Computed values

compound  symmetry  system  theory  remark  result  measured
Zr$_6$NiZn  Pm$\bar{3}$, cubic  +0.8% strain applied along the [111] axis  DFT-PBEsol  -  cell volume per atom 19 Å³ per atom  -
BaHgPb  C2/m, monoclinic  (001) in-plane biaxial strain of +3%  DFT (r2SCAN)  doubtful  average DOS within approximately ±0.2 eV of the Fermi level 0.216 states/eV per atom  -
YGa2N3  P3m1  -  DFT-PBE  -  effective mass of electrons 0.18 m0  -
K6ZnSe4  P63mc  -1.5% biaxial strain in the (0001) plane  DFT (r2SCAN)  -  a-axis lattice constant 10.04 Å; lattice constant c 8.026 Å; calculated density 2.920 g cm⁻³; mean nearest-neighbour distance 2.928 Å; shortest bond length from Se to its first coordination sphere 2.518 Å; distance from selenium to the furthest atom in its first coordination sphere 2.542 Å  -
SnSe2  -  sheet, on the lattice of SnS2  PET-OMAD-S (machine-learned potential)  -  minimum optical phonon frequency ω$_{min}$ at the Γ point (imaginary modes negative) 111.6 1/cm  -
cubic Li$_3$Bi  -  -  revPBE  -  effective mass of electrons 0.34 m0  -
InAlP$_2$  P$\bar{4}$m2, tetragonal  -1% strain applied along the [001] axis  DFT-PBEsol  -  effective mass of electrons 0.33 m0  -
GdH3O3  P63/m  +1% biaxial strain in the (0001) plane, other dimensions held  DFT-PBE  -  total magnetic moment per atom 1.0 Bohr magnetons per atom  unstrained GdH3O3 (P63/m): saturation moment per atom 0.9986 μB (powder, in a saturating field, 2 K, SQUID magnetisation)
beta-FeB  -  (001) in-plane biaxial strain of +2%  DFT (r2SCAN)  -  calculated VBM–CBM gap 0.0 eV  unstrained FeB (Pnma): band gap 0 eV (a metal, no gap)
ThSi$_2$  Fm$\bar{3}$m, cubic  -  r²SCAN+SOC  doubtful  mean Fermi speed 7.073 10⁵ m/s  -
Ti$_3$Si$_3$N$_8$  R$\bar{3}$m, rhombohedral  -  PET-OMat-S+D3(BJ) (machine-learned potential)  -  elastic tensor component C$_{44}$ 73.57 GPa; ν$_{VRH}$ 0.324; longitudinal sound velocity v$_l$ (polycrystalline) 9.519 km/s; transverse wave speed c$_T$ in a polycrystalline solid 4.856 km/s; Debye temperature from elastic constants 762.3 K  -
NbPBr  P3m1, trigonal  -  PBE+D3(BJ)  -  cell volume per atom 20 Å³ per atom  -
HfTiNb2N4  P2/m  -  PET-OMat-S (machine-learned potential)  without LO-TO splitting  highest Γ-point phonon frequency 563 1/cm  -
Mg2TiO4  P-3m1  on the lattice of Mg2SiO4  MACE-MPA-0 (machine-learned potential)  without LO-TO splitting  highest Γ-point phonon frequency 781 1/cm  unstrained Mg2TiO4 (alloy, Fd-3m): highest zone-centre phonon 728 cm⁻¹ (Raman spectroscopy)
NiAs-type MoN  P63/mmc  -  RPBE  -  cell volume per atom 10 Å³ per atom  MoN (P63mc): volume 10.01 Å³/atom (diffraction)
ScBiFe$_2$O$_6$  C2/m, monoclinic  -  PBE+U  -  average DOS within approximately ±0.2 eV of the Fermi level 0.187 states/eV per atom; spin polarization near the Fermi level -18.91 %; max. atomic spin moment m$_s$ 4.100 Bohr magnetons  -